Calculated properties

crystal & symmetry & functional & volume [Å³/atom] & measured \\
\hline
PbHf$_3$N$_2$ & #194 & r2SCAN & 15.3 & - \\
Ga$_4$Sb$_3$As & #121 & r2SCAN+rVV10 & 26.9 & - \\
NaY$_3$Sc$_4$Si$_3$Te & #129 & r2SCAN & 23.8 & - \\
BaHfSi₃O₉ & No. 173 & r2SCAN & 15.0 & BaHfSi3O9 (P-6c2): volume = 14.20 Å³/atom (diffraction) \\
Zr3Ga2 & P4/mbm & r2SCAN & 20.0 & volume = 19.94 Å³/atom (diffraction) \\
In4Al4SbAs7 & P2 & r2SCAN+rVV10 & 25.9 & - \\
BaRuO$_4$ & #62 & r2SCAN & 16.6 & - \\
Tb6ThSe8 & Fm-3m & r2SCAN & 25.5 & - \\
Li2MgTi3O8 & P4332 & PBEsol & 10.4 & - \\
Y$_2$Cu$_2$O$_3$HSeS & #166 & r2SCAN+D4 & 14.4 & - \\
Sr3(AsO4)2 & R-3m & r2SCAN+rVV10 & 13.7 & - \\
Zn2InAsTe2 & Pmn21 & r2SCAN+rVV10 & 28.1 & - \\